Comparing methods with experiment: volume

### HoBi2O4Cl (P4/mmm)
| source | value | notes |
|---|---|---|
| experiment | 16.46 Å³/atom | diffraction |
| hybrid DFT (HSE06) | 16.7 Å³/atom | calculated |
| DFT (PBE) | 17.15 Å³/atom | calculated |
| DFT (r2SCAN) | 16.6 Å³/atom | calculated |

### Ce2Ni21B6 (Fm-3m)
| source | value | notes |
|---|---|---|
| experiment | 10.50 Å³/atom | diffraction |
| DFT (r2SCAN) | 10.26 Å³/atom | calculated |

### Na2Mg2(C2O4)3·2H2O (P21/c)
| source | value | notes |
|---|---|---|
| experiment | 11.31 Å³/atom | 290 K, diffraction |
| r²SCAN+rVV10 | 10.83 Å³/atom | calculated |

### KAuCl4 (P21/c)
| source | value | notes |
|---|---|---|
| experiment | 27.61 Å³/atom | diffraction |
| hybrid DFT (HSE06) | 30.73 Å³/atom | calculated |
| DFT-LDA | 24.91 Å³/atom | calculated |
| DFT (r2SCAN) | 28.37 Å³/atom | calculated |

### C5H4N4O (P21/c)
| source | value | notes |
|---|---|---|
| experiment | 9.87 Å³/atom | 123 K, diffraction |
| r²SCAN+rVV10 | 9.45 Å³/atom | calculated |

### BiOCl (P4/nmm)
| source | value | notes |
|---|---|---|
| experiment | 18.59 Å³/atom | diffraction |
| experiment | 18.49 Å³/atom | 293 K, diffraction |
| experiment | 18.52 Å³/atom | diffraction |
| DFT-LDA | 17.75 Å³/atom | calculated |
| TPSS | 19.5 Å³/atom | calculated |

### YPS4 (I41/acd)
| source | value | notes |
|---|---|---|
| experiment | 22.47 Å³/atom | diffraction |
| hybrid DFT (HSE06) | 22.98 Å³/atom | calculated |
| r²SCAN+rVV10 | 22.49 Å³/atom | calculated |
| DFT (r2SCAN) | 22.94 Å³/atom | calculated |

### CeAu3Al7 (R-3c)
| source | value | notes |
|---|---|---|
| experiment | 18.19 Å³/atom | diffraction |
| DFT (r2SCAN) | 18.29 Å³/atom | calculated |

### NaInBr4 (P212121)
| source | value | notes |
|---|---|---|
| experiment | 32.80 Å³/atom | diffraction |
| r²SCAN+rVV10 | 31.33 Å³/atom | calculated |
| DFT (r2SCAN) | 33.27 Å³/atom | calculated |

### CsCl-type LaAg (Pm-3m)
| source | value | notes |
|---|---|---|
| experiment | 26.58 Å³/atom | diffraction |
| DFT-LDA | 25.46 Å³/atom | calculated |
| DFT (PBE) | 28.12 Å³/atom | calculated |
| PBE0 | 28.28 Å³/atom | calculated |

### Heusler Ni2MnSn
| source | value | notes |
|---|---|---|
| experiment | 13.91 Å³/atom | diffraction |
| experiment | 13.85 Å³/atom | diffraction |
| PBE0 | 13.85 Å³/atom | calculated |
| DFT-LDA | 12.79 Å³/atom | calculated |
| DFT (PBE) | 13.9 Å³/atom | calculated |

### Hg3O2(SO4) (P31)
| source | value | notes |
|---|---|---|
| experiment | 14.37 Å³/atom | diffraction |
| DFT (r2SCAN) | 14.74 Å³/atom | calculated |
| r²SCAN+rVV10 | 14.27 Å³/atom | calculated |

### chiolite-type Na5Cr3F14
| source | value | notes |
|---|---|---|
| experiment | 12.55 Å³/atom | 293 K, diffraction |
| r²SCAN+U | 12.3 Å³/atom | calculated |

### CaSb10O10S6 (C2/c)
| source | value | notes |
|---|---|---|
| experiment | 19.86 Å³/atom | diffraction |
| experiment | 19.86 Å³/atom | diffraction |
| DFT (r2SCAN) | 20.6 Å³/atom | calculated |
| hybrid DFT (HSE06) | 20.81 Å³/atom | calculated |

### (NH4)2Ni(H2P2O7)2·2H2O (P-1)
| source | value | notes |
|---|---|---|
| experiment | 9.62 Å³/atom | 301 K, diffraction |
| r²SCAN+U+rVV10 | 9 Å³/atom | calculated |

### NaMnAsO4 (Pnma)
| source | value | notes |
|---|---|---|
| experiment | 12.76 Å³/atom | diffraction |
| r²SCAN+U | 12.77 Å³/atom | calculated |
| PBE+U | 13.38 Å³/atom | calculated |
| r²SCAN+rVV10 | 12.53 Å³/atom | calculated |